First-principles data

When Mn$_2$AlSi in Pmmm, No. 47 is calculated with r2SCAN, the volume is 13.0 Å³/atom. When SrEuAu$_2$P$_2$ in P$\bar{3}$m1, No. 164 is calculated with r2SCAN, the volume is 22.6 Å³/atom. We ran r²SCAN+rVV10 on Cs$_2$LiCuCl$_6$ in I4/mmm, No. 139 and found that its volume is 26.1 Å³/atom. We ran r2SCAN on Cu$_3$GeSe$_2$S$_2$ in Fmm2, No. 42 and found that its volume is 19.4 Å³/atom. When C14H13AgClN5O4 in P21/m is calculated with r²SCAN+rVV10, the volume is 10.3 Å³/atom. We ran r2SCAN on SrIrSi in Cmce, No. 64 and found that its volume is 24.2 Å³/atom. When RbLiRhF$_6$ in P312, No. 149 is calculated with r2SCAN, the volume is 16.2 Å³/atom. When Li$_6$Pt$_2$Cu in R$\bar{3}$m, No. 166 is calculated with r2SCAN, the volume is 13.3 Å³/atom. When RuAsTe in P2$_1$, No. 4 is calculated with r2SCAN, the volume is 19.9 Å³/atom. When BaMnRhAs2 in I-4m2 is calculated with r2SCAN, the volume is 21.8 Å³/atom. When Tl$_2$InSbCl$_6$ in R3, No. 146 is calculated with r²SCAN+rVV10, the volume is 29.9 Å³/atom. When Rb$_3$CmO$_4$ in P2/c, No. 13 is calculated with r2SCAN, the volume is 20.1 Å³/atom. We ran r²SCAN+U+rVV10 on TlCaFeBr$_5$ in C2/c, No. 15 and found that its volume is 33.2 Å³/atom. When Hf4Al2CN in P-3m1 is calculated with r2SCAN, the volume is 16.1 Å³/atom. When SrCu$_2$OSe in Cmcm, No. 63 is calculated with r2SCAN, the volume is 16.0 Å³/atom. When Cu$_2$HfSeS$_2$ in C2/m, No. 12 is calculated with r2SCAN, the volume is 19.9 Å³/atom. When Sr$_2$RhCu$_3$Sn$_4$ in P$\bar{4}$m2, No. 115 is calculated with r2SCAN, the volume is 22.2 Å³/atom. When K$_2$AgPuCl$_8$ in P2/m, No. 10 is calculated with r²SCAN+rVV10, the volume is 30.0 Å³/atom. When Cu$_2$(OH)$_3$Cl (tribasic copper chloride) in Pnma, No. 62 is calculated with r²SCAN+U, the volume is 10.5 Å³/atom. Measurements on it find a volume of 10.48 Å³/atom (diffraction). When Ti$_2$CoIr$_2$CuAl$_2$ in P$\bar{4}$m2, No. 115 is calculated with r2SCAN, the volume is 13.7 Å³/atom. We ran r2SCAN on NaCu$_3$O$_2$ in Ibam, No. 72 and found that its volume is 12.7 Å³/atom. We ran r2SCAN on Ga$_{27}$As$_{25}$N$_2$ in P1, No. 1 and found that its volume is 21.7 Å³/atom. When RbTb(SeO$_4$)$_2$ in P$\bar{3}$, No. 147 is calculated with r2SCAN, the volume is 17.9 Å³/atom. When C$_{28}$H$_{22}$CuN$_4$O$_6$ in P$\bar{1}$, No. 2 is calculated with r²SCAN+rVV10, the volume is 9.6 Å³/atom. We ran r²SCAN+U+rVV10 on TlBaCu$_2$Cl$_6$ in C2/c, No. 15 and found that its volume is 28.0 Å³/atom. When Sr3Ni2CmO8 in Amm2 is calculated with r²SCAN+U, the volume is 12.6 Å³/atom. When BaYbZn2Sn2 in P-3m1 is calculated with r2SCAN, the volume is 27.0 Å³/atom. We ran r²SCAN+rVV10 on Fr$_2$PdSe$_2$ in Immm, No. 71 and found that its volume is 33.1 Å³/atom. We ran r2SCAN on La$_5$Rh in C2/m, No. 12 and found that its volume is 33.6 Å³/atom. We ran r²SCAN+rVV10 on Sr$_3$Pt$_4$Sb$_4$ in Immm, No. 71 and found that its volume is 25.4 Å³/atom. We ran r²SCAN+rVV10 on KGdCdTe$_3$ in Cmcm, No. 63 and found that its volume is 34.1 Å³/atom. When monoclinic Ce2Rb3Te6U in C2/m is calculated with r²SCAN+rVV10, the volume is 39.5 Å³/atom.